First-principles data

According to PBE0@PBE, the (10-10) surface of wurtzite ZnO [P63mc] (8.5 Å film) has a calculated energy gap of 3.37 eV. As measured, bulk ZnO (P63mc) has a band gap of 3.4 eV.

According to PW91, L12 LaTl3(111) [Pm-3m, cubic] (8.3-Å-thick slab) has a calculated energy gap of 0.00 eV. Experiment gives bulk LaTl3 (AuCu3 type, Pm-3m) a band gap of 0 eV (a metal, no gap).

According to HSE06@PBE, cubic perovskite YAlO3 [Pm-3m, cubic] has a calculated energy gap of 4.67 eV.

According to HSE06@PBE, a (110) surface slab of InSb (~9 Å thick, outermost Sb replaced by As) has a calculated energy gap of 1.08 eV.

At the GLLB-SC level, an isolated sheet of ordered W0.5Mo0.5Te2 [Cm, monoclinic] (2-layer-thick film) shows a calculated energy gap of 1.47 eV.

According to rVV10, FeB-type TiSi(100) [Pnma, orthorhombic] (9.8-Å-thick slab) has a calculated energy gap of 0.00 eV. In the lab, bulk TiSi (Pnma) shows a band gap of 0 eV (metallic, no gap).

At the r²SCAN+rVV10 level, a (10-10) surface slab of Hf (~11 Å thick, outermost Hf replaced by Zr) shows a calculated energy gap of 0.00 eV.

According to HSE, GeSi3 [P3m1] has a calculated energy gap of 0.96 eV.